* magnesium aluminum nitride (MgAl$_2$N$_2$) (space group R$\bar{3}$m, No. 166): MACE-MPA-0 (machine-learned potential) shear modulus (Hill average) 73.95 GPa, Young's modulus (Hill average) 191.7 GPa, elastic constant C11 306.0 GPa, elastic constant C12 87.68 GPa, elastic constant C13 59.88 GPa, elastic constant C33 388.9 GPa
* cadmium bromide (CdBr$_2$), isolated sheet: DFT (PBE) mean distance to the nearest neighbour 2.824 Å, height between the outermost atoms 3.144 Å, lattice constant a 4.063 Å, mean distance from the Br site to its 3 nearest neighbours 2.824 Å
* InGaAl2O6 (space group R3), -2.4% biaxial strain in the (0001) plane: DFT-LDA energy relative to the unstrained cell 18.77 meV/atom, mean in-plane stress, positive in tension -13.31 GPa
* niobium molybdenum nitride (Nb$_3$MoN$_4$) (space group P$\bar{6}$m2, No. 187): DFT (PBEsol) calculated band gap 0.0 eV
* Zr-Fe-Co compound Zr$_2$FeCo$_3$ (space group R$\bar{3}$m, No. 166): DFT (PBEsol) (remark: doubtful: it includes the strain energy of another functional's geometry) energy of formation -0.3 eV per atom
* tin germanide (SnGe) (space group P6$_3$/mmc, No. 194): DFT (PBEsol) density of states within about 0.2 eV of the Fermi level 0.510 states/eV per atom, mean Fermi velocity 9.849 10⁵ m/s, shear modulus (Hill average) 13.31 GPa, Young's modulus (Hill average) 36.85 GPa, energy relative to the P-3m1 structure 21.37 meV/atom, Poisson's ratio (Hill average) 0.384
* GeSi$_5$ (space group Imm2, No. 44), at 4 GPa: PET-OMat-S (machine-learned potential) volume 20 Å³ per atom
* beta-GaN, +1.5% [111] uniaxial strain: DFT (PBEsol) volume 11 Å³ per atom [experiment: unstrained GaN (P63mc): volume = 11.52 Å³/atom (diffraction)]